Relaxed structures from a DFT study of interstitial Ag in ZnS (F-43m)

They can include metastable forms and reference structures, such as a clean host or a free molecule. Learned potentials proposed many of the starting structures, and made any amorphous part.

A periodic cell (AgS27Zn27, net moment 1 μB), relaxed in DD-RSH-CAM:
55
Lattice="-8.0852 0 8.0852 0 8.0852 8.0852 -8.0852 8.0852 0" pbc="T T T"
Zn -5.512 8.173 2.673
Zn -8.092 10.788 2.716
Zn -1.871 4.442 3.65
S -4.13 4.056 4.026
S -6.787 6.763 4.012
S -9.489 9.417 4.034
Zn -2.796 2.661 5.408
Zn -5.415 5.45 5.351
Zn -8.125 8.092 5.371
Zn -8.088 13.422 5.371
S -6.782 4.09 6.661
S -9.497 6.774 6.715
S -4.068 6.765 6.708
S -12.279 9.487 6.662
S -6.772 9.452 6.703
S -9.501 12.117 6.742
Zn -10.887 8.203 7.95
Zn -8.084 5.435 8.006
Zn -5.42 8.116 8.046
Zn -5.517 13.466 7.972
Zn -5.488 2.751 8.056
Zn -2.733 5.418 8.065
Zn -8.129 10.784 8.064
S -12.506 7.017 9.117
S -9.397 4.017 9.321
S -6.764 6.764 9.394
S -9.501 9.436 9.378
S -14.928 9.493 9.384
S -4.068 9.451 9.395
S -12.173 12.14 9.381
S -6.788 12.138 9.388
S -9.466 14.848 9.394
Ag -10.509 6.196 10.01
Zn -5.396 5.425 10.73
Zn -2.73 8.097 10.744
Zn -8.082 8.158 10.725
Zn -10.825 10.806 10.733
Zn -5.409 10.816 10.714
Zn -8.119 13.505 10.738
S -12.165 9.441 12.073
S -6.774 9.494 12.068
S -14.769 12.136 12.091
S -9.488 12.164 12.076
S -12.175 14.858 12.098
S -9.386 6.848 12.16
Zn -10.834 8.13 13.447
Zn -5.49 8.096 13.409
Zn -13.472 10.781 13.45
Zn -8.139 10.824 13.418
Zn -10.827 13.51 13.437
S -14.932 14.849 14.744
S -9.481 9.478 14.769
S -12.166 12.155 14.791
Zn -8.151 8.125 16.115
Zn -10.831 10.805 16.124

A periodic cell (AgS27Zn27, charge -1), relaxed in DD-RSH-CAM with forces of up to 0.12 eV/Å left:
55
Lattice="-8.0852 0 8.0852 0 8.0852 8.0852 -8.0852 8.0852 0" pbc="T T T"
Zn -0.083 2.843 2.842
Zn -1.878 4.38 3.709
S -6.777 6.765 4.007
S -4.166 4.026 4.063
S -9.489 9.349 4.067
Zn -0.081 5.221 5.225
Zn -5.406 5.455 5.346
Zn -8.114 8.072 5.383
Zn -10.856 10.725 5.429
S -6.763 4.093 6.651
S -9.507 6.786 6.724
S -4.059 6.774 6.706
S -12.307 9.471 6.679
S -6.763 9.457 6.703
S -9.511 12.091 6.809
Zn -8.066 5.45 7.975
Zn -5.398 8.134 8.046
Zn -10.918 8.185 7.973
Zn -5.522 2.731 8.082
Zn -2.723 5.422 8.066
Zn -8.125 10.78 8.081
S -9.363 4.032 9.219
S -12.511 6.983 9.154
S -6.745 6.779 9.377
S -9.509 9.431 9.368
S -15.003 9.538 9.43
S -4.046 9.468 9.396
S -12.168 12.14 9.36
S -6.78 12.144 9.389
S -9.459 14.853 9.395
Ag -10.498 6.122 10.027
Zn -5.354 5.452 10.705
Zn -2.719 8.099 10.75
Zn -13.63 8.206 10.732
Zn -8.079 8.176 10.713
Zn -10.834 10.803 10.724
Zn -5.402 10.826 10.717
Zn -8.119 13.505 10.74
S -9.388 6.933 12.125
S -12.163 9.429 12.064
S -6.765 9.499 12.061
S -14.612 12.14 12.083
S -9.496 12.161 12.075
S -12.169 14.877 12.106
Zn -10.815 8.139 13.429
Zn -5.525 8.075 13.426
Zn -8.13 10.825 13.417
Zn -10.83 13.517 13.441
Zn -13.425 10.771 13.466
S -15.012 14.8 14.684
S -9.475 9.48 14.761
S -12.167 12.174 14.808
Zn -13.642 13.501 16.026
Zn -8.131 8.128 16.108
Zn -10.807 10.823 16.109

A periodic cell (AgS27Zn27, atomic moments summing to 0.6 μB), relaxed in r2SCAN:
55
Lattice="-8.0852 0 8.0852 0 8.0852 8.0852 -8.0852 8.0852 0" pbc="T T T"
Zn -5.452 8.119 2.672
S -4.08 4.072 3.999
S -6.777 6.755 4.019
S -9.47 9.462 4.002
Zn -2.738 2.732 5.346
Zn -8.142 8.11 5.333
Zn -5.426 5.407 5.356
Ag -6.131 11.558 5.657
Zn -4.415 9.815 6.206
S -6.776 4.063 6.698
S -4.051 6.713 6.691
S -9.488 6.78 6.683
S -12.181 9.463 6.681
S -9.464 12.164 6.679
S -6.88 9.41 6.766
Zn -5.428 2.73 8.049
Zn -8.142 5.429 8.016
Zn -10.834 8.133 8.031
Zn -5.382 8.116 8.049
Zn -2.719 5.398 8.055
Zn -13.539 5.466 8.086
Zn -2.738 10.735 8.059
Zn -8.171 10.831 8.084
S -9.518 4.065 9.322
S -6.788 6.8 9.324
S -12.185 6.796 9.394
S -14.862 9.451 9.389
S -9.507 9.477 9.395
S -6.777 12.147 9.404
S -12.163 12.155 9.396
S -9.47 14.841 9.4
S -4.079 9.436 9.474
Zn -8.201 2.698 10.655
Zn -10.847 5.406 10.689
Zn -5.421 5.49 10.662
Zn -8.117 8.141 10.692
Zn -8.12 13.508 10.747
Zn -2.722 8.094 10.776
Zn -10.819 10.838 10.754
Zn -5.434 10.814 10.767
S -15.119 12.389 11.762
S -9.496 6.776 11.998
S -12.125 9.421 12.028
S -6.788 9.456 12.083
S -9.46 12.156 12.098
S -12.178 14.834 12.087
Zn -8.196 5.489 13.383
Zn -10.763 8.047 13.386
Zn -5.44 8.116 13.423
Zn -8.114 10.806 13.443
Zn -10.806 13.528 13.415
S -9.425 9.414 14.77
S -14.876 14.839 14.764
S -12.098 12.265 14.866
Zn -8.103 8.098 16.141
